GGA-PBEsol predicts that wurtzite BeO has a K0 of 219 GPa. In the lab, BeO (P63mc) shows a bulk modulus of 224.4 GPa (hexagonal, from single-crystal elastic constants).
r²SCAN predicts that tetragonal Ti2Mo2CN (I-4m2) has a V/N of 13 Å³ per atom.
RPBE predicts that trigonal InGaAlP3 (P3m1) (remark: doubtful: it includes the strain energy of another functional's geometry) has an E_form of -0.4 eV atom⁻¹.
PET-OMat-S (machine-learned potential) gives rock-salt PbSe (Fm-3m) (+3% uniaxial strain along [001]) an E_strain of 7.645 meV/atom and a σ (uniaxial, tension positive) of 2.584 GPa.
GGA-PBEsol gives Nb3W3Al2 (R32) (remark: doubtful) an ab-plane electron-phonon resistivity at 300 K of 106.3 μΩ·cm, a c-axis resistivity due to electron-phonon scattering at 300 K of 108.8 μΩ·cm, a dimensionless electron–phonon coupling λel-ph of 1.003 and an electron mean free path λ (300 K) of 1.296 nm.
PET-MAD-S 1.6 (machine-learned potential) gives TiRuGe (P4/nmm) (remark: without LO-TO splitting) an ω_max(Γ) of 334 cm⁻¹.
WC gives body-centered cubic Na (relaxed from bcc) a density of states within about 0.4 eV of the Fermi energy of 0.456 states/eV per atom.
PET-OMAD-S (machine-learned potential) predicts that Heusler NbRu2Al (pressure: 3 GPa) has a polycrystalline longitudinal sound velocity of 6.643 km s⁻¹, a transverse sound velocity vt of the polycrystalline aggregate of 3.715 km s⁻¹ and a θD from elastic constants of 508.8 K.
r²SCAN predicts that trigonal Ga2AlN3 (P3m1) (+1% (0001) biaxial strain) has a V/N of 11 Å³ per atom.
PBE+D3(BJ) predicts that zincblende GaP (F-43m) has a conduction-band effective mass of 0.31 m_0. When GaP (F-43m) is measured, the electron mass is 0.25 m_e (n-type, cyclotron mass, B along [100], pulsed-field cyclotron resonance).
r2SCAN+rVV10 gives TiMoN2 (Imm2) (remark: without LO-TO splitting) an ω_max(Γ) of 634 cm⁻¹.
r²SCAN predicts that YB6 (Pm-3m) (at 7.5 GPa) has a density of states within about 0.2 eV of the Fermi energy of 0.113 states/eV per atom.
LDA gives tetragonal NaZnSb (P4/nmm) (-2% (001) biaxial strain) (remark: doubtful) a density of states within about 0.2 eV of the Fermi energy of 0.064 states/eV per atom.
GGA-PBEsol predicts that tetragonal SrPbW2O8 (I-4) has a conduction-band effective mass of 1.42 m_0.
GGA-PBEsol predicts that trigonal BaAlSiH (P3m1) has a ρ of 3.956 g/cm³, an average nearest-neighbor distance of 2.140 Å, an a of 4.301 Å, a lattice parameter c of 5.069 Å and a ⟨dNN⟩ (Ba site, 3-fold coordination) of 2.556 Å. Measurements on it find a = 4.309 Å (powder).
GGA-PBEsol gives CsKBr2 (P4/mmm) a K0 of 14 GPa.